Task: estimate the LDA result for KRbBrI (110) (P4/mmm) (10.4 Å slab).
Answer: ionization potential 5.97 eV

Q: What does r2SCAN+D3(BJ) give for a vanadium-for-gallium substitution in GaS (R-3m) (1 in every 14 substituted)?
A: The total spin moment ms of the cell is 2 Bohr magnetons and the maximum local spin moment is 1.790 Bohr magnetons.

Task: estimate the vdW-DF-cx result for Sr2Ta2O7 (C2/m).
Answer: calculated largest energy gap near the Fermi level 4.514 eV and calculated gap between the highest occupied and lowest unoccupied levels 4.514 eV
Experiment gives Sr2Ta2O7 (Cmcm) a band gap of 4.6 eV.

Task: estimate the HSE06 result for Mg_Ti (site 2 of 2) in Ni3Ti-type Pd3Ti (1 in every 12 substituted).
Answer: density of states N(E) averaged over approximately EF ± 0.4 eV 0.130 states/eV per atom

Q: What does optPBE-vdW give for a neutral Sn vacancy in Ti2Ni2Sn (P42/mnm) (40-atom cell)?
A: The density of states N(E) averaged over approximately EF ± 0.4 eV is 0.755 states/eV per atom.

Q: What does Stillinger-Weber (force field) give for ZnHg2Cd2Se5 (I-4m2)?
A: The average volume per atom is 26.8 Å3/atom.

Task: estimate the HSE06 result for CuYO3 (100) (Pnma) (6.2 Å slab).
Answer: calculated lowest direct band-gap energy E_dir 1.843 eV

Q: What does r2SCAN+rVV10 give for Mo2FeKO8 (P-3m1)?
A: The total magnetic moment per atom is 0.42 μB/atom.

Q: What does r2SCAN-L give for Li_Co in AlCo2Si2 (P-3m1) (1 in every 12 substituted) (remark: doubtful: it includes the strain energy of another functional's geometry)?
A: The substitution energy E_sub is 1.30 eV.

Task: estimate the TM result for S substituting for Se (site 1 of 2) in Pd3Se4 (R-3m) (1 in 16) (remark: doubtful: it includes the strain energy of another functional's geometry).
Answer: substitution energy E_sub 0.12 eV

Q: What does MACE-MPA-0+D3(BJ) (machine-learned potential) give for Ba4PBr5 (Immm)?
A: The ΔHf is -2.16 eV atom⁻¹.

Q: What does HSE06+D3(BJ) give for Te substituting for S (site 5 of 9) in Nb2S9 (P-1) (2.78% Te)?
A: The calculated largest energy gap near the Fermi level is 1.779 eV and the calculated gap between the highest occupied and lowest unoccupied levels is 1.779 eV.